First-principles data

Crystal	Symmetry	Case	Functional	Remark	Result	experiment
tetragonal CuO	P4$_2$/mmc	-1.5% isotropic strain within the (001) plane	PBEsol	-	density of states N(E) averaged over approximately E$_F$ ± 0.2 eV 0.573 states/eV per atom; average Fermi velocity 2.887 10⁵ m/s	-
hexagonal TaWS$_2$Se$_2$	P$\bar{6}$m2	-0.8% strain applied along the [11$\bar{2}$0] axis	PBE	-	density of states N(E) averaged over approximately E$_F$ ± 0.2 eV 0.447 states/eV per atom	-
NbMoS$_2$Se$_2$	-	sheet	GFN1-xTB (tight binding)	-	density of states N(E) averaged over approximately E$_F$ ± 0.2 eV 0.793 states/eV per atom	-
tetragonal TaVN$_2$	P4/mmm	-	PBEsol	not the ground state; doubtful	density of states N(E) averaged over approximately E$_F$ ± 0.2 eV 0.707 states/eV per atom; average Fermi velocity 4.858 10⁵ m/s	-
tetragonal Bi$_2$Pd	-	-	LDA	-	density of states N(E) averaged over approximately E$_F$ ± 0.2 eV 0.417 states/eV per atom; average Fermi velocity 8.629 10⁵ m/s	-
rhombohedral VWC$_2$	R$\bar{3}$m	-	PBE	-	density of states N(E) averaged over approximately E$_F$ ± 0.2 eV 0.520 states/eV per atom; average Fermi velocity 5.680 10⁵ m/s	-
AuCdSn2	P-3m1	+3% biaxial strain in the (10-10) plane	PBEsol	-	density of states N(E) averaged over approximately E$_F$ ± 0.2 eV 0.372 states/eV per atom; strain energy E$_s$ 9.629 meV per atom; half-trace of the in-plane stress tensor (compression negative) 2.294 GPa	-
orthorhombic NbW$_2$Si$_6$	C222	-	r²SCAN	-	density of states N(E) averaged over approximately E$_F$ ± 0.2 eV 0.230 states/eV per atom	-
tetragonal Th$_2$AsN$_2$	I4/mmm	2 GPa	PBEsol+SOC	-	density of states N(E) averaged over approximately E$_F$ ± 0.2 eV 0.515 states/eV per atom	-
orthorhombic VMo$_3$	Cmmm	-	PBEsol	-	density of states N(E) averaged over approximately E$_F$ ± 0.2 eV 0.548 states/eV per atom; average Fermi velocity 6.078 10⁵ m/s	-
orthorhombic AuSn$_8$Sb	C222	-	LAK	-	density of states N(E) averaged over approximately E$_F$ ± 0.2 eV 0.457 states/eV per atom	-
NaGaSSe	-	sheet	PBEsol	-	density of states N(E) averaged over approximately E$_F$ ± 0.2 eV 1.387 states/eV per atom	-
trigonal TiVCN	P3m1	cell parameters taken from TiNbCN	TPSS	-	density of states N(E) averaged over approximately E$_F$ ± 0.2 eV 0.701 states/eV per atom; average Fermi velocity 2.207 10⁵ m/s; spin polarization near the Fermi level 14.91 %; largest local magnetic moment (spin contribution) 0.587 μB	-
rhombohedral CuBiSe$_2$	R3m	-	PBE	-	density of states N(E) averaged over approximately E$_F$ ± 0.2 eV 0.331 states/eV per atom; average Fermi velocity 3.204 10⁵ m/s	-
rhombohedral KTiSe$_2$	R3m	-3% isotropic strain within the (0001) plane	LDA	-	density of states N(E) averaged over approximately E$_F$ ± 0.2 eV 0.665 states/eV per atom; average Fermi velocity 2.876 10⁵ m/s; largest local magnetic moment (spin contribution) 0.000 μB	-
orthorhombic TaWRe	Amm2	-	MS2	-	density of states N(E) averaged over approximately E$_F$ ± 0.2 eV 0.500 states/eV per atom	-
orthorhombic Pt$_5$Ga$_3$	Cmmm	-	PBE	-	density of states N(E) averaged over approximately E$_F$ ± 0.2 eV 0.345 states/eV per atom	-
Ni	-	-	LDA	-	density of states N(E) averaged over approximately E$_F$ ± 0.2 eV 1.626 states/eV per atom; average Fermi velocity 2.918 10⁵ m/s; spin polarization near the Fermi level -78.19 %; largest local magnetic moment (spin contribution) 0.611 μB	ordered moment = 0.6 μB (for Ni, reduced to saturation at 0 K)
monoclinic LaAsP$_2$	C2/m	-3% isotropic strain within the (010) plane	r²SCAN	-	density of states N(E) averaged over approximately E$_F$ ± 0.2 eV 0.357 states/eV per atom; strain energy E$_s$ 16.56 meV per atom; half-trace of the in-plane stress tensor (compression negative) -4.221 GPa	-
Cr2NbN3	Immm	-	WC	-	density of states N(E) averaged over approximately E$_F$ ± 0.2 eV 0.326 states/eV per atom; spin polarization near the Fermi level -21.54 %; largest local magnetic moment (spin contribution) 2.144 μB	-
rhombohedral TaWNi$_3$Cu	R3m	-	PBE	-	density of states N(E) averaged over approximately E$_F$ ± 0.2 eV 1.204 states/eV per atom	-
rhombohedral Hf$_4$VN$_5$	R$\bar{3}$m	-	PBEsol	-	density of states N(E) averaged over approximately E$_F$ ± 0.2 eV 0.408 states/eV per atom	-
tetragonal Ce$_2$MnN$_2$Cl$_2$	I4/mmm	-	PBEsol	-	density of states N(E) averaged over approximately E$_F$ ± 0.2 eV 1.469 states/eV per atom; spin polarization near the Fermi level 59.25 %; largest local magnetic moment (spin contribution) 0.492 μB	-
hexagonal SnMoSe$_4$	P$\bar{6}$m2	-	LDA	-	density of states N(E) averaged over approximately E$_F$ ± 0.2 eV 0.339 states/eV per atom	-